compound	symmetry	observed	functional	V/N [A^3/atom]
Mg2SrSb2	I4/mmm, No. 139	Mg2SrSb2 (P-3m1): volume = 29.96 Å³/atom (diffraction)	SCAN	29